* Cu1 Ti1 (#166), fixed TiAl cell: LDA mean density of states in a window of roughly ±0.2 eV centred on E<sub>F</sub> 1.497 states/eV per atom
* Al3P2As (P3m1): PBEsol hole effective mass (harmonic mean over directions) 0.305 m_0
* Ba2 O6 Pb1 Ti1 (#38), (100)-plane biaxial strain: +1.2%: PBE hole effective mass (harmonic mean over directions) 1.269 m_0
* N2 O1 Zr2 (#139): SevenNet-0 (machine-learned potential) cell volume per atom 18.3 Å³/atom
* Ge6 Ta2 W1 (#21): MACE-MPA-0 (machine-learned potential) cell volume per atom 15.9 Å³/atom
* Al8 N5 P3 (#156), fixed Ga<sub>8</sub>N<sub>5</sub>P<sub>3</sub> cell: PBE ⟨d<sub>NN</sub>⟩ 2.050 Å, avg. 1NN shell distance (Al site) 2.115 Å
* As1 Sn1 Tb1 (#187): MACE-MPA-0 (machine-learned potential) lowest zone-centre optic mode frequency (negative when imaginary) 14.63 cm^-1
* Zr<sub>2</sub>InC MAX phase: r²SCAN unit-cell edge length a 3.363 Å, lattice parameter c 15.04 Å, crystallographic density D<sub>x</sub> 6.971 g cm⁻³, ⟨d<sub>NN</sub>⟩ 2.523 Å, minimum distance from Zr to its nearest neighbors 2.303 Å, distance from zirconium to the furthest atom in its first coordination sphere 2.303 Å [lab value: a = 3.349 Å (powder, X-ray diffraction), density 7.1 g/cm³]
* Al1 N7 Ti6 (#12): SevenNet-0 (machine-learned potential) cell volume per atom 9.5 Å³/atom
* B1 K1 Li2 N2 (#139), (110)-plane biaxial strain: +1.5%: LDA elastic strain energy 2.184 meV/atom, average in-plane stress (tensile positive) 2.317 GPa
* Mo1 Nb1 S8 W2 (#156), at p = 4 GPa: GFN1-xTB (tight binding) mean density of states in a window of roughly ±0.4 eV centred on E<sub>F</sub> 0.257 states/eV per atom
* wurtzite boron nitride: HSE06@PBE theoretical minimum direct band gap 10.00 eV [lab value: BN (hexagonal (h-BN), P63/mmc): smallest direct gap 6.4 eV (film, 300 K, photocurrent spectroscopy)]
* Ga2 N1 P1 (#156): r²SCAN formation energy -0.29 eV per atom
* Co2 Hf1 Si1 (#123), [110] axis strained uniaxially by +1%: PBEsol average strain perpendicular to the loading direction -0.317 %
* Pb2TiSnO6 (Pmm2), -1% biaxial strain in the (100) plane: PBEsol distance from titanium to the furthest atom in its first coordination sphere 2.036 Å, out-of-plane strain normal to (100) 0.728 %
* Y1 Zn3 (#225), at p = 3 GPa: r²SCAN unit-cell edge length a 6.485 Å, crystallographic density D<sub>x</sub> 6.941 g cm⁻³, ⟨d<sub>NN</sub>⟩ 2.808 Å, avg. NN distance at the Zn site (8 neighbors) 2.808 Å
* LaCu2AlO4 (C2/m), at 5 GPa: PBEsol unit-cell edge length a 11.27 Å, lattice constant b 3.198 Å, lattice parameter c 5.881 Å, crystallographic density D<sub>x</sub> 5.646 g cm⁻³, ⟨d<sub>NN</sub>⟩ 1.877 Å, minimum distance from Al to its nearest neighbors 1.852 Å
* As1 I1 Sn2 (#166): PET-OMat-S (machine-learned potential) cell volume per atom 31.6 Å³/atom
* Al1 As2 In2 Sb1 (#156): MACE-MPA-0 (machine-learned potential) (remark: without LO-TO splitting) highest phonon wavenumber at q = 0 (without LO–TO splitting) 317 cm^-1
* Cu5S3Se2 (R3m): MACE-MPA-0 (machine-learned potential) bulk modulus 70 GPa
* In1 Mg2 Mn1 (#225): r²SCAN cell volume per atom 20.2 Å³/atom
* Co1 Fe1 Mn2 (#25), [001] axis strained uniaxially by -1%: PBE (remark: doubtful) distance from manganese to the furthest atom in its first coordination sphere 2.498 Å, average strain perpendicular to the loading direction 0.245 %
* Al1 As2 Ga2 Sb1 (#44): GW (G₀W₀@PBE) theoretical band gap E<sub>g</sub> 1.20 eV
* quartz-type germanium dioxide, (0001)-plane biaxial strain: +2.4%: PBE lowest zone-centre optic mode frequency (negative when imaginary) 103.0 cm^-1, mean clamped-ion dielectric constant 3.069, n<sub>∞</sub> (orientational average) 1.752, birefringence (n<sub>e</sub> − n<sub>o</sub>) 0.014 [lab value: unstrained GeO2 (P42/mnm): electronic permittivity 4.1 (in the basal plane); unstrained GeO2 (crystalline, 4-coordinated Ge, P3121): refractive index 1.708 (at 589 nm, mean over crystal directions if anisotropic); unstrained GeO2 (hexagonal, P3121): size of the birefringence 0.04]
* perovskite potassium magnesium fluoride (#221): r²SCAN bulk modulus 81 GPa [lab value: bulk modulus 75.1 GPa (adiabatic)]
* rhombohedral graphite (carbon), R-3m starting geometry (form 2): rev-vdW-DF2 Voigt–Reuss–Hill shear modulus 115.8 GPa, polycrystalline Young's modulus (Hill) 279.4 GPa, ΔE (vs. P63/mmc phase) -2.08 meV/atom, Hill-averaged Poisson ratio 0.207 [lab value: C (diamond, Fd-3m): shear modulus 535 GPa (Voigt-Reuss-Hill average), Young's modulus 1000 GPa (type IIa), Poisson's ratio 0.07 (CVD)]
* O6 Si2 Sn1 Zn1 (#15), (100)-plane biaxial strain: +1.5%: rSCAN theoretical band gap E<sub>g</sub> 3.54 eV
* S1 Se1 Te1 Zn3 (#44): HSE06@PBE theoretical band gap E<sub>g</sub> 2.05 eV
* Ag2 Cd1 Mg1 (#123): LDA mean density of states in a window of roughly ±0.2 eV centred on E<sub>F</sub> 0.262 states/eV per atom
* As3 Bi1 Mg6 (#166), (0001)-plane biaxial strain: -1.5%: PBEsol mean density of states in a window of roughly ±0.2 eV centred on E<sub>F</sub> 0.084 states/eV per atom, elastic strain energy 2.700 meV/atom, average in-plane stress (tensile positive) -1.232 GPa
* C2 Ge1 Re4 Si1 Y2 (#38), (001)-plane biaxial strain: -0.8%: PBEsol mean density of states in a window of roughly ±0.2 eV centred on E<sub>F</sub> 0.468 states/eV per atom, elastic strain energy 2.182 meV/atom, average in-plane stress (tensile positive) -2.714 GPa
* Hf3 S8 V1 (#164), (0001)-plane biaxial strain: -2%: rVV10 out-of-plane strain normal to (0001) 1.217 %